Computed values

PBE gives a sheet of Sn2ZrSe6 a valence band maximum below the vacuum level of 5.9 eV.

rev-vdW-DF2 predicts that InSn intermetallic [Cmme] has an electronic DOS in a window of about ±0.2 eV centered on the Fermi energy of 0.490 states/eV per atom and a Fermi velocity averaged over the Fermi surface of 10.12 10⁵ m/s.

PBE predicts that BaGa₂As₂ (barium gallium arsenide) [P2₁/c] (+2.4% biaxial strain parallel to (001)) has an average volume per atom of 28 Å^3/atom. In the lab, unstrained BaGa2As2 (P21/c) shows a volume of 25.62 Å³/atom (200 K, diffraction).

PBE predicts that α-PbO2-type H₂Mg (-2% biaxial strain parallel to (001)) has an electron effective mass m* of 0.53 m0.

r2SCAN predicts that Ga₂InP₃ (gallium indium phosphide) [P3m1] (-1.5% biaxial strain parallel to (0001)) has a lattice parameter a of 3.898 Å, a cell length c of 9.810 Å, a density ρ of 4.466 g cm⁻³, a mean nearest-neighbour distance of 2.377 Å, a shortest center-to-vertex distance in the In coordination polyhedron of 2.470 Å and a first-shell In bond distance (max.) of 2.544 Å.

PBE gives zinc-blende CdSe [F-43m] (-0.5% uniaxial strain along [110]) an E(ε) − E(0) of 0.099 meV per atom and a σ (uniaxial, tension positive) of -0.208 GPa.

PBE predicts that Au5CuSn6 [P-3m1] has an electronic DOS in a window of about ±0.4 eV centered on the Fermi energy of 0.351 states/eV per atom.

LDA gives Ca3SnBr8 [P3m1] an average volume per atom of 30 Å^3/atom.

HSE06 predicts that SnSiO4 [P-3m1] has a theoretical energy gap of 3.6 eV.

PBE gives Al₃BN₄ [P3m1] a formation energy of -1.2 eV per atom.

GFN1-xTB (tight binding) predicts that SnGe2Si5 [P3m1] (+0.8% biaxial strain in the (0001) plane) has an average volume per atom of 24 Å^3/atom.

HSE06@PBE predicts that C₂Si [P3m1] has a theoretical minimum direct band gap of 4.224 eV.

HSE06@PBE predicts that SiO2 [Cc] (-1.2% uniaxial strain along [010]) has a theoretical energy gap of 7.6 eV. As measured, unstrained SiO2 (P3221) has an optical gap of 9.65 eV (low-loss EELS onset).

PBE predicts that La₂TiAl₃O₉ (lanthanum titanium aluminum oxide) [Cmmm] has a theoretical energy gap of 0.0 eV.

r2SCAN gives AgTiCo6C2 [P4/mmm] (on the lattice of MgTiCo6C2) a magnetic moment of 0.5 μB/atom.

PBE predicts that CN₃Zr₄ [Cmmm] (-0.75% biaxial strain parallel to (001)) has an average volume per atom of 12 Å^3/atom.